Simulation summary

PET-MAD-S 1.6+D3(BJ) (machine-learned potential) gives K2ThSnSe2S2 (P2/m) a vt (polycrystal) of 2.261 km/s and a Debye temperature derived from elastic moduli of 242.1 K.
OFR2 predicts that CsRbAuI (F-43m) has an atomic volume of 39.9 A^3/atom.
vdW-DF-cx predicts that CoPdGe4 (R-3m) has a density of states N(E) averaged over approximately EF ± 0.2 eV of 0.370 states/eV per atom.
BEEF-vdW predicts that NaZr2AsTe2 (R-3m) has a formation energy from the elements of -1.02 eV atom⁻¹.
DFT-r2SCAN gives VMnAl2 intermetallic (F-43m) (remark: without LO-TO splitting) a highest Γ-point phonon frequency of 431 1/cm.
PET-OMat-S (machine-learned potential) predicts that Pb4Ir2Pt2C3N (Fmmm) has an atomic volume of 19.6 A^3/atom.
DFT-HSE06 predicts that NiAs-type PtSn (P63/mmc) (+0.8% biaxial strain in the (11-20) plane) has a lowest ω_opt(Γ) (< 0 if imaginary) of 76.88 1/cm.
DFT-HSE06 gives V2Co intermetallic (I4/mcm) (remark: without LO-TO splitting) a highest Γ-point phonon frequency of 359 1/cm.
AM05 gives Mn2GeSe4 (Cmmm) (on the lattice of Mn2SnSe4) a density of states N(E) averaged over approximately EF ± 0.2 eV of 0.350 states/eV per atom and a max. atomic spin moment ms of 4.187 μ_B.
PET-OMat-S (machine-learned potential) predicts that KNa2ZnH5 (potassium sodium zinc hydride) (Immm) has a shear modulus (VRH average) of 19.02 GPa, a Young's modulus (Voigt–Reuss–Hill average) of 46.51 GPa, a Poisson's ratio νH in the Hill approximation of 0.223, a longitudinal wave velocity of the polycrystalline aggregate of 4.963 km/s, a vt (polycrystal) of 2.964 km/s and a Debye temperature derived from elastic moduli of 412.7 K.
DFT-r2SCAN predicts that 15R-zinc sulfide (R3m) (uniaxial strain ∥ [11-20]: +3.6%) has an atomic volume of 19.9 A^3/atom. Experiment gives unstrained ZnS (15-layer polytype, R3m) a volume of 19.85 Å³/atom (diffraction).
SCAN gives NaCaBi intermetallic (F-43m) an atomic volume of 34.8 A^3/atom.